DFT results

* HgZnS2 (P63mc, #186), lattice fixed to that of HgZnSe2: PET-MAD-S 1.6 (machine-learned potential) elastic stiffness coefficient c44 19.91 GPa, Poisson's ratio from the Hill-averaged bulk and shear moduli 0.231, longitudinal sound speed in the polycrystalline material 3.353 km/s, transverse sound velocity vt of the polycrystalline aggregate 1.984 km/s, θD from the mean sound velocity 220.6 K
* Ta2Nb3CN4 (Amm2, #38): PET-OMat-S (machine-learned potential) bulk modulus B 314 GPa
* layered α-LiAlO2, ε_biax = -0.75% in the (0001) plane: HSE06@PBE computed band-gap energy 8.55 eV
* NaAg4Br5 (C2/m), +1.6% biaxial strain in the (001) plane: WC strain energy per atom 1.163 meV/atom, average in-plane stress (tensile positive) 0.507 GPa
* SnPtS2Se2 (P2/m): PBE+D3(BJ) (remark: doubtful: the gap is so narrow that the bands may be inverted) electron band mass 0.63 m₀
* rock-salt ZrC (Fm-3m, #225): DFT (PBEsol) density of states within about 0.2 eV of the Fermi energy 0.153 states/eV per atom, Fermi velocity averaged over the Fermi surface 5.573 10⁵ m/s, elastic stiffness coefficient c12 105.9 GPa, elastic stiffness coefficient c44 154.2 GPa; vs observed: C12 100 GPa (roughly, at room temperature, from phonon dispersion curves), C44 159 GPa (rock salt, single crystal)
* Ge2P2Te, 2D form, +1.2% in-plane biaxial strain: PW91 WF 5.05 eV
* Nb2MoRu9 (P4/mmm): PET-OMat-S (machine-learned potential) bulk modulus B 262 GPa
* zinc-blende SiGe, +3.6% biaxial strain in (110), no Poisson relaxation: DFT (PBE) strain energy per atom 30.85 meV/atom, average in-plane stress (tensile positive) 5.741 GPa
* Nb3AsP2 (Cm, #8), Cm configuration, 25% heteroatomic pairs: r2SCAN meta-GGA (remark: doubtful: it includes the strain energy of another functional's geometry) E_form -0.96 eV per atom
* MnFe2CoNi12 (R-3m, #166): r2SCAN meta-GGA E_form -0.12 eV per atom
* BiSbTe3 (Pmc21, #26), ε_biax = -0.8% in the (001) plane: PBE+D3(BJ) (remark: doubtful: the gap is so narrow that the bands may be inverted) electron band mass 0.21 m₀
* Y3ScMg4 (Im-3m, #229): r2SCAN+SOC density of states within about 0.2 eV of the Fermi energy 1.168 states/eV per atom
* CaNi4B (P6/mmm): DFT (PBE) atomic volume 12.5 Å^3/atom; vs observed: volume 12.68 Å³/atom (diffraction)
* L12-ordered NiPd3, lattice fixed to that of Al3Ni: EAM (force field) longitudinal sound speed in the polycrystalline material 3.760 km/s, transverse sound velocity vt of the polycrystalline aggregate 1.512 km/s, θD from the mean sound velocity 205.0 K
* In5P2As3 (R3m): SevenNet-0 (machine-learned potential) shear modulus (VRH average) 20.23 GPa, Young's modulus (Voigt–Reuss–Hill average) 53.08 GPa